First-principles data

- tetragonal CoRu2Pd (#123): DFT (PBEsol) lowest optical phonon frequency at Γ (imaginary shown as negative) 131.2 1/cm
- trigonal Ti3Co8Al (#156): MACE-MPA-0 (machine-learned potential) Voigt–Reuss–Hill shear modulus 56.54 GPa, Hill-averaged Young's modulus 153.7 GPa, elastic stiffness coefficient c11 290.9 GPa, elastic stiffness coefficient c12 148.8 GPa, elastic stiffness coefficient c13 123.1 GPa, elastic stiffness coefficient c33 271.6 GPa
- rhombohedral MoAgCl6 (#148), +2% uniaxial strain along [1-100]: DFT (PBEsol) net magnetization 0.12 μB per atom
- MgY2HfO6 (R-3): vdW-DF3-opt2 calculated energy band gap 4.45 eV
- monoclinic AgGe2Te3 (#15): DFT (r2SCAN) min. Ge–1NN distance 2.881 Å, distance from Ge to its farthest first-shell neighbor 3.016 Å
- PtPd2Tl (P4/mmm): DFT (PBEsol) (remark: without LO-TO splitting) highest phonon wavenumber at q = 0 (without LO–TO splitting) 184 1/cm
- chromium(III) oxychloride, 2D sheet, +0.5% uniaxial strain in its plane, at right angles to a shortest lattice vector: hybrid DFT (HSE06) maximum atom-resolved spin moment 2.912 μB
- tetragonal Mn5Pt4Au (#123): DFT (r2SCAN) (remark: not the ground state) net magnetization 2.24 μB per atom
- tetragonal FePt4Zn (#123), -4.5% biaxial strain in the (001) plane: SCAN+rVV10 cell volume per atom 13.4 Å³ per atom
- chalcopyrite MgSnSb2: PET-OMAD-S (machine-learned potential) lowest optical phonon frequency at Γ (imaginary shown as negative) 50.22 1/cm
- orthorhombic Co6Pt2FeNi (#38): PET-OMat-S (machine-learned potential) K0 133 GPa
- rhombohedral Hf2FeN (#166): TPSS electronic DOS in a window of about ±0.2 eV centered on the Fermi energy 0.451 states/eV per atom, average Fermi velocity 3.376 10⁵ m/s, near-EF spin polarization 16.06 %, maximum atom-resolved spin moment 1.641 μB
- orthorhombic calcium manganite (#63): PBEsol+SOC maximum atom-resolved spin moment 2.549 μB, maximum absolute local orbital moment 0.031 μB [lab value: CaMnO3 (perovskite, Pnma): ordered moment = 2.7 μB (for Mn, 97% of Mn as Mn4+)]
- tetragonal MgSc2CSn (#123): DFT (PBEsol) cell length a 4.511 Å, lattice constant c 4.350 Å, calculated density 4.595 g cm⁻³, mean nearest-neighbour distance 2.399 Å
- Mg3ZnO4 (Pmmm), +1% biaxial strain in the (100) plane: DFT (PBEsol) distance from O to its farthest first-shell neighbor 2.143 Å, out-of-plane strain normal to (100) -0.514 %
- Sc6In2N (Fm-3m), +3% biaxial strain in the (111) plane: DFT (r2SCAN) cell length a 9.161 Å, calculated density 4.441 g cm⁻³, mean nearest-neighbour distance 2.438 Å, min. Sc–1NN distance 2.223 Å, distance from Sc to its farthest first-shell neighbor 2.223 Å, out-of-plane strain normal to (111) -1.200 %
- orthorhombic C4H9NO3 (#19): HSE06+D3 cell volume per atom 7.7 Å³ per atom [lab value: volume = 7.80 Å³/atom (12 K, diffraction)]
- tetragonal ordered Mg0.5Zn0.5O (#122), +1.5% biaxial strain in the (001) plane: DD-RSH-CAM calculated energy band gap 5.26 eV [lab value: Mg0.5Zn0.5O (alloy, P63mc): band gap = 4.5 eV (film)]
- tetragonal Rh3Ag2Cu2 (#107): DFT (PBEsol) electronic DOS in a window of about ±0.2 eV centered on the Fermi energy 0.975 states/eV per atom
- monoclinic Au5Sn (#12): MACE-MPA-0 (machine-learned potential) ΔHf -0.03 eV atom⁻¹ [lab value: Au5Sn (ζ′, hcp, R32): formation enthalpy = -34.8 kJ/mol]
- tetragonal Tl4O5Te (#87): MS1 (remark: doubtful: it includes the strain energy of another functional's geometry) ΔHf -0.86 eV atom⁻¹
- C4H5N3O5 (P-1): HSE06+D3 cell length a 6.186 Å, lattice constant b 6.918 Å, calculated density 1.773 g cm⁻³, mean nearest-neighbour distance 1.136 Å, min. O–1NN distance 0.971 Å, distance from O to its farthest first-shell neighbor 1.228 Å [lab value: a = 6.302, b = 6.923, c = 8.233 Å (single crystal, 170 K, single-crystal X-ray diffraction, on the paper's own axes)]
- tetragonal ordered CeSeBr0.5Cl0.5 (#115), -1% uniaxial strain along [001]: PET-OMat-S (machine-learned potential) cell volume per atom 26.0 Å³ per atom
- orthorhombic LuFeGe2 (#63), on the lattice of YFeGe2: hybrid DFT (HSE06) calculated energy band gap 0.00 eV